Calculated properties

At the DFT (PBEsol) level, MnFeGe (Pmmn, No. 59) (biaxially strained by +0.8% in the (001) plane) shows a net moment of 1.59 μB per atom. At the HSE06 hybrid DFT level, Sr3C (Cmme, No. 67) (at 0.5 GPa) shows a volume of 36.3 Å³ per atom. According to HSE06 hybrid DFT, Sn3Ge2SiN8 (R3m, No. 160) (uniaxially strained by +1% along [1-100]) has a theoretical smallest direct gap of 1.956 eV, a hole mass (harmonic mean over directions) of 0.646 m_e, an energy relative to the unstrained cell of 1.270 meV/atom and a uniaxial stress, positive in tension of 3.842 GPa. According to DFT-LDA, C38H40Cl6N6O2S2 (P-1, No. 2) (at 2 GPa) has a hole mass (harmonic mean over directions) of 0.694 m_e. At the HISS level, rutile NbO2 (P42/mnm) shows a density of states within about 0.2 eV of the Fermi level of 0.196 states/eV per atom. According to PET-MAD-S 1.6 (machine-learned potential), Rb3SiH7 (P4/mbm) has an energy of formation of -0.22 eV per atom. At the HSE06 hybrid DFT level, Ge7STe6 (R-3m) shows a theoretical band gap of 0.44 eV. According to AM05, Co3Ni (P-6m2) (at 16 GPa) has a net moment of 1.32 μB per atom. At the rVV10 level, C11H17NO3 (P1) (+1.5% uniaxial strain along [001]) (remark: doubtful) shows a mean electron mass of 5.05 electron masses. According to SCAN, TaC (P63/mmc) has a volume of 12.9 Å³ per atom. Experiment gives TaC (Fm-3m) a volume of 11.04 Å³/atom (diffraction). According to r2SCAN meta-GGA, CrPt4 (P-1) has a density of states within about 0.4 eV of the Fermi level of 1.120 states/eV per atom and a largest spin moment on one atom of 3.098 μB. According to PET-MAD-S 1.6 (machine-learned potential), Ba3SrPo4 (Pm-3m) has a longitudinal speed of sound in a polycrystal of 2.905 km/s, a transverse speed of sound in a polycrystal of 1.633 km/s and an elastic Debye temperature of 152.9 K. According to mTASK, AuTlCl4 (C2/m) (on the lattice of AuTlBr4) (remark: doubtful) has a hole mass (harmonic mean over directions) of 3.579 m_e. According to MACE-MPA-0+D3(BJ) (machine-learned potential), C18H10Cl2O2Se2 (P-1, No. 2) has a volume of 12.0 Å³ per atom. At the r2SCAN+rVV10 level, W2MoSe2Te4 (P3m1, No. 156) shows an energy of formation of -0.27 eV per atom. According to DFT (PBEsol), Cu4Zn2SiGeS8 (C2, No. 5) has a mean electron mass of 0.20 electron masses.